formula & symmetry & system & functional & remark & result & experimental value \\
\hline
AlSc$_3$Y$_2$N$_6$ & P3m1, trigonal & neutral vacancy on the Y sublattice (V$_{Y}$) (site 2 of 2), 36 atoms per supercell, pure elements as reference & DFT-PBEsol & doubtful: it includes the strain energy of another functional's geometry & formation enthalpy 8.4 eV & - \\
SnRuPbBaO$_6$ & I-4, tetragonal & - & DFT-PBE & - & average volume per atom 14 A^3/atom & - \\
ilmenite-type TiZnO$_3$ & - & neutral vacancy on the Zn sublattice (V$_{Zn}$), calculated in a cell of 40 atoms & DFT (r2SCAN) & - & total magnetization of the cell 2 μB; largest atomic spin magnetic moment 0.151 μB & - \\
Sn$_2$W(0001) surface & P6$_2$22, hexagonal & 10.0 Å slab & DFT-PBEsol & - & E$_{surf}$ 1.1 J/m2 & - \\
In2Fe2CSe & P4mm & S substituting for Se, 1 in 4 & DFT-PBEsol & - & substitutional energy -0.4 eV & - \\
Td-WSe$_2$ & Pmn2$_1$, orthorhombic & - & rev-vdW-DF2 & doubtful: it includes the strain energy of another functional's geometry & enthalpy of formation -0.4 eV atom⁻¹ & WSe2 (P63/mmc): formation enthalpy = -190 kJ/mol (at 298 K) \\
InBP2 & R3m & (11-20) surface, 9.1 Å film & revPBE & - & ionisation energy 4.6 eV & - \\
WS$_2$ & P6$_3$/mmc, hexagonal & two-dimensional crystal, layer number N = 1 & optB88-vdW & - & ionisation energy 5.9 eV & WS2 (R3m): ionisation energy = 5.74 eV (film, 1 layer) \\